| formula | space group | case | method | remark | result | experiment |
|---|---|---|---|---|---|---|
| FeAsP | P2/m, No. 10 | - | PBEsol | without LO-TO splitting | highest phonon wavenumber at q = 0 (without LO–TO splitting) 428 cm^-1 | - |
| chromium gallium nitride Cr3GaN | Cmcm, No. 63 | - | PBEsol | doubtful | cell volume per atom 10.8 Å^3/atom | - |
| intermetallic Ni2Cu4Al | R3m, No. 160 | - | r²SCAN | - | theoretical energy gap 0.00 eV | - |
| Sr3Ga2Cu2O5Se2 | I4/mmm | -0.5% uniaxial strain along [100] | r²SCAN | - | cell volume per atom 15.0 Å^3/atom | - |
| magnesium zinc oxide MgZn2O3 | I-4m2, No. 119 | (110) plane strained biaxially by -1% | PBEsol | - | energy relative to the unstrained structure 0.820 meV per atom; average in-plane stress (tensile positive) -1.037 GPa | - |
| GeSi5 | C222, No. 21 | (001) plane strained biaxially by +3%, remaining dimensions unchanged | r²SCAN | - | effective mass of electrons 0.27 m₀ | - |
| Ga2S2Te | I4_1md, No. 109 | (110) plane strained biaxially by -1% | r²SCAN | doubtful | harmonic average of the effective mass of holes over crystal directions 1.512 m₀ | - |
| BiTaO4 | P2/c | on the lattice of InTaO4 | HSE06 | - | theoretical energy gap 3.55 eV | unstrained BiTaO4 (phase not stated): band gap 2.7 eV |
| C4H5BrClN3 | P-1 | - | rVV10 | - | cell volume per atom 11.8 Å^3/atom | volume 11.97 Å³/atom (158 K, diffraction) |
| zirconium indium nitride Zr3InN2 | P6_3/mmc, No. 194 | pressurized to 4 GPa | r²SCAN | - | theoretical energy gap 0.00 eV | - |
| intermetallic Ta7Cr6 | R-3m, No. 166 | - | r²SCAN | - | heat of formation 0.09 eV atom⁻¹ | - |
| Li | Im-3m, No. 229 | - | LDA | - | average DOS within approximately ±0.2 eV of the Fermi level 0.477 states/eV per atom; Fermi-surface average of v_F 8.235 10⁵ m/s; Hill shear modulus 4.93 GPa; E_Hill 13.37 GPa; c11 16.17 GPa; c12 15.20 GPa | shear modulus 4.4 GPa (Voigt-Reuss-Hill average of measured elastic constants), Young's modulus 11.47 GPa (bcc, 83 K), C11 13.42 GPa (bcc, single crystal, 298 K), C12 11.3 GPa (bcc, single crystal, 298 K, adiabatic) |